Li3TaS4 (space group P-43m) was studied in HSE06, where its calculated electronic band gap equals 4.2 eV. CsAgO (space group I4/mmm) was studied in HSE06, where its calculated electronic band gap equals 2.8 eV. SrPt2Ge2 (space group P4/nmm) was studied in r²SCAN, where its calculated electronic band gap equals 0.0 eV. Na3VO2F4 (space group P1) was studied in HSE06, where its calculated electronic band gap equals 4.9 eV. Within r²SCAN, YNi2Sb2 (space group P4/nmm) is found to have a calculated electronic band gap of 0.0 eV. Within r²SCAN, Mg2RuH6 (space group I4/m) is found to have a calculated electronic band gap of 3.5 eV. Zn2(TeO3)Cl2 (space group Pccn) was studied in r²SCAN+rVV10, where its calculated electronic band gap equals 4.0 eV. PtZnSi (space group P4/nmm) was studied in r²SCAN, where its calculated electronic band gap equals 0.0 eV. Experiment gives CaMgSi (Pnma) a band gap of 0.26 eV (photoemission). CaMgSi (space group Pnma) was studied in G0W0 with spin-orbit coupling, where its calculated electronic band gap equals 0.5 eV. Within r²SCAN+rVV10, ZrTiS6 (space group P21/m) is found to have a calculated electronic band gap of 0.8 eV. K2Ag3BH4 (space group P-3) was studied in r²SCAN+rVV10, where its calculated electronic band gap equals 0.0 eV. Measurements on Li2BaGeS4 (I-42m) find a band gap of 3.66 eV (powder). Li2BaGeS4 (space group I-42m) was studied in HSE06, where its calculated electronic band gap equals 3.1 eV. Ba2GeBr6 (space group P31m) was studied in HSE06, where its calculated electronic band gap equals 4.0 eV. Li8HfO6 (space group R-3) was studied in HSE06, where its calculated electronic band gap equals 7.2 eV. LuIn4P5S20 (space group C2) was studied in an optimally tuned hybrid with spin-orbit coupling, where its calculated electronic band gap equals 4.0 eV. Within r²SCAN, Na3LuSi2O6(OH)2 (space group C2/c) is found to have a calculated electronic band gap of 4.7 eV. When SrGa2O4 (phase not stated) is measured, the optical gap is 4.7 eV (optical absorption). Within HSE06, SrGa2O4 (space group R-3m) is found to have a calculated electronic band gap of 3.5 eV. Within HSE06, CaMgGe2N4 (space group I-4) is found to have a calculated electronic band gap of 3.6 eV. Within r²SCAN+D4, Ge2TeI2 (space group P-3m1) is found to have a calculated electronic band gap of 1.3 eV. ScPd3Au (space group Cmmm) was studied in PBEsol, where its calculated electronic band gap equals 0.0 eV. Within HSE06, Tl2Cu2TiSe4 (space group P42/mcm) is found to have a calculated electronic band gap of 1.4 eV. Ti3Re3Si2P (space group P-62m) was studied in PBE, where its calculated electronic band gap equals 0.0 eV. Within r²SCAN+rVV10, MgCdSi2As4 (space group P2221) is found to have a calculated electronic band gap of 1.4 eV. Nd4Ti3O12 (space group R-3) was studied in HSE06 (remark: 4f levels left out), where its calculated electronic band gap equals 4.6 eV. Experimentally, Ga2S3 (monoclinic, Cc) has a band gap of 3.05 eV (single crystal, 300 K, thermoreflectance). Within HSE06, Ga2S3 (space group C2/m) is found to have a calculated electronic band gap of 1.7 eV. As measured, Na3PS4 (P-421c) has a band gap of 4.05 eV (powder, UV-vis diffuse reflectance). tetragonal Na3PS4 (space group P-421c) was studied in DD-r²SCANH, where its calculated electronic band gap equals 4.3 eV. NaBa(CO3)F (space group P-6m2) was studied in HSE06, where its calculated electronic band gap equals 5.4 eV. Within r²SCAN, MoMnGe (space group F-43m) is found to have a calculated electronic band gap of 0.0 eV. Within HSE06, Li3AgTe4 (space group Pnma) is found to have a calculated electronic band gap of 1.6 eV. Within HSE06, LiHg2GaSe4 (space group I-4) is found to have a calculated electronic band gap of 1.5 eV. Al2TeS4 (space group C2/m) was studied in HSE06, where its calculated electronic band gap equals 2.3 eV. Within GW (G0W0 from r²SCAN), RbCd(NO2)3 (space group R3) is found to have a calculated electronic band gap of 5.7 eV.